DFT results

DFT-HSE06 gives TaLiNaCsS4 in I-4 (at p = 3 GPa) a theoretical min. direct gap of 3.622 eV.
DFT (LDA) gives NbOClBr2 in C2 a theoretical min. direct gap of 1.974 eV.
DFT-PBEsol gives HgNaPS4 in I-4 a theoretical min. direct gap of 2.616 eV.
r2SCAN+D3(BJ) predicts that antifluorite dicalcium germanide has a theoretical min. direct gap of 0.810 eV.
r2SCAN+D4 gives Ba4As2HBr in R-3m (+3% biaxial strain in the (0001) plane, other dimensions held) a theoretical min. direct gap of 1.664 eV.
DD-r2SCANH predicts that GaMg2AgS4 in I-42m has a theoretical min. direct gap of 4.086 eV.
DD-r2SCANH predicts that MgZnO2 in P4/mmm has a theoretical min. direct gap of 5.773 eV. Measurements on MgZnO2 (alloy, P63mc) find a band gap of 4.5 eV (film).
DFT-PBEsol gives Zn2CdS2Se in Cmc21 a theoretical min. direct gap of 1.426 eV.
DD-PBE0 gives CaSiO2S in P4mm a theoretical min. direct gap of 3.063 eV.
OFR2 predicts that AgAlO2 in P63/mmc (+2% biaxial strain in the (0001) plane, other dimensions held) has a theoretical min. direct gap of 2.652 eV.
DFT-r2SCAN gives Zn3BeSTe3 in R3m a theoretical min. direct gap of 1.873 eV.
DFT-HSE06 gives Ca5TeSe4 in Immm a theoretical min. direct gap of 2.784 eV.
DFT-HSE06 gives AlInO3 in P63/mmc (at p = 3 GPa) a theoretical min. direct gap of 4.552 eV.
r2SCANh predicts that vacancy-ordered double perovskite cesium hexabromozirconate in Fm-3m has a theoretical min. direct gap of 3.891 eV. In the lab, Cs2ZrBr6 (Fm-3m) shows an optical gap of 3.76 eV (nanostructure, UV-visible absorption onset).
DFT-r2SCAN predicts that CaSnSeO6 in P312 has a theoretical min. direct gap of 3.206 eV.
OFR2 gives PtSnS2Se2 in P-3m1 (-1% biaxial strain parallel to (0001)) a theoretical min. direct gap of 1.431 eV.